1. BiSb3S3Te3 (Cm), Sn substituting for Sb (site 3 of 3), 1 in 9: r²SCAN+rVV10 calculated maximum gap around the Fermi energy 0.655 eV, calculated highest occupied to lowest unoccupied eigenvalue gap 0.000 eV
2. GeSiO4 (Cmmm): HSE03 calculated maximum gap around the Fermi energy 4.962 eV, calculated highest occupied to lowest unoccupied eigenvalue gap 4.962 eV
3. kyawthuite (BiSbO4), Vac(O)^{0} center (3-fold site), 36-atom supercell: PBE+D3 calculated maximum gap around the Fermi energy 1.856 eV, calculated highest occupied to lowest unoccupied eigenvalue gap 1.856 eV
4. LiCaIrH6 (F-43m): HSE06@PBE calculated maximum gap around the Fermi energy 4.743 eV, calculated highest occupied to lowest unoccupied eigenvalue gap 4.743 eV
5. ordered In0.5Ga0.5As (P1, #1), In(Ga)^{0} center (site 1 of 3), 24-atom supercell: PBEsol0 calculated maximum gap around the Fermi energy 1.305 eV, calculated highest occupied to lowest unoccupied eigenvalue gap 1.305 eV [measured: undoped In0.5Ga0.5As (alloy, F-43m): band gap 0.75 eV]
6. chalcopyrite MgSnAs2, Ga(Mg) center, 1 of 8 replaced: DFT (r2SCAN) calculated maximum gap around the Fermi energy 0.587 eV, calculated highest occupied to lowest unoccupied eigenvalue gap 0.000 eV
7. β-Bi2Ti4O11, Si(Bi) center, 1 of 4 replaced: PBE0 (remark: doubtful) calculated maximum gap around the Fermi energy 2.793 eV [measured: undoped Bi2Ti4O11 (monoclinic, C2/c): optical gap 3.24 eV (powder, UV-Vis diffuse reflectance)]
8. beta-Y2Si2O7, In(Y) center, 1 of 8 replaced: HSE06@PBE calculated maximum gap around the Fermi energy 5.899 eV, calculated highest occupied to lowest unoccupied eigenvalue gap 5.899 eV
9. BiSb3S2Te4 (Cm, #8): HSE06@PBE calculated maximum gap around the Fermi energy 0.663 eV, calculated highest occupied to lowest unoccupied eigenvalue gap 0.663 eV
10. Y3ScIn4Al4N12 (P3m1), O substituting for N (site 4 of 6), 1 in 12: DFT (PBEsol) calculated maximum gap around the Fermi energy 1.493 eV, calculated highest occupied to lowest unoccupied eigenvalue gap 0.000 eV
11. Mg4SiGe (P4/mmm): PBE0 calculated maximum gap around the Fermi energy 1.109 eV, calculated highest occupied to lowest unoccupied eigenvalue gap 1.109 eV
12. γ-InSe, S(Se) center (site 1 of 2), 1 of 14 replaced: HSE06@PBE calculated maximum gap around the Fermi energy 0.913 eV, calculated highest occupied to lowest unoccupied eigenvalue gap 0.913 eV [measured: undoped InSe (γ, R3m): band gap 1.25 eV (single crystal, 298 K, PL peak energy, exfoliated multilayer flake about 20 nm thick, photoluminescence)]
13. AlGaP2Se8 (C2): r²SCAN0 calculated maximum gap around the Fermi energy 2.644 eV, calculated highest occupied to lowest unoccupied eigenvalue gap 2.644 eV
14. Mg3CdZn2O6 (Pm), neutral Zn vacancy (site 2 of 2), 24-atom cell: WC calculated maximum gap around the Fermi energy 1.288 eV, calculated highest occupied to lowest unoccupied eigenvalue gap 0.000 eV
15. HfZr2TiO8 (Pm, #6), Vac(O)^{0} center (site 4 of 8), 24-atom supercell: DFT (PBE) calculated maximum gap around the Fermi energy 1.883 eV, calculated highest occupied to lowest unoccupied eigenvalue gap 0.436 eV
16. NiO (R-3m, #166), Sb(Ni) center, 1 of 14 replaced: PBE0 (remark: doubtful: the moment doesn't fit the electron count, so bands are partly filled on this k-mesh) calculated maximum gap around the Fermi energy 2.565 eV, calculated highest occupied to lowest unoccupied eigenvalue gap 0.000 eV, net μ_spin per cell 1.75 μB, maximum atom-resolved spin moment 1.654 μB [measured: undoped NiO (R-3m): band gap 4.0 eV (powder, O K-edge x-ray emission and absorption)]
17. SiGe3N4O2 (P1, #1), Vac(Ge)^{0} center (site 3 of 3), 30-atom supercell: PW91 calculated maximum gap around the Fermi energy 2.333 eV
18. NbOCl3 (P-421m, #113), N(O) center, x_N = 25%: hybrid DFT (HSE06) (remark: doubtful) calculated maximum gap around the Fermi energy 1.254 eV
19. HfSn2SiO8 (Cmm2, #35), Ge(Sn) center (site 1 of 2), 1 of 8 replaced: DFT (PBEsol) calculated maximum gap around the Fermi energy 1.991 eV, calculated highest occupied to lowest unoccupied eigenvalue gap 1.991 eV
20. wurtzite GaN, Cd(Ga) center, 1 of 18 replaced: DFT (PBE) (remark: doubtful: the moment doesn't fit the electron count, so bands are partly filled on this k-mesh) calculated maximum gap around the Fermi energy 1.596 eV, calculated highest occupied to lowest unoccupied eigenvalue gap 0.000 eV [measured: undoped GaN (wurtzite, P63mc): band gap 3.5 eV (300 K)]
21. AlBAs2 (P-4m2, #115), Si(B) center, x_Si = 6.25%: DFT (PBE) calculated maximum gap around the Fermi energy 0.567 eV, calculated highest occupied to lowest unoccupied eigenvalue gap 0.000 eV
22. BaSi6N8O (Cm, #8), vanadium dopant on a Si site (next to 3 N and 1 O), 1 of 12 replaced: hybrid DFT (HSE06) (remark: doubtful) calculated maximum gap around the Fermi energy 2.833 eV
23. cubic SrF2: hybrid DFT (HSE06) calculated maximum gap around the Fermi energy 8.995 eV, calculated highest occupied to lowest unoccupied eigenvalue gap 8.995 eV
24. ordered Sc0.75Ga0.25N (Pm, #6): vdW-DF-cx calculated maximum gap around the Fermi energy 1.140 eV, calculated highest occupied to lowest unoccupied eigenvalue gap 1.140 eV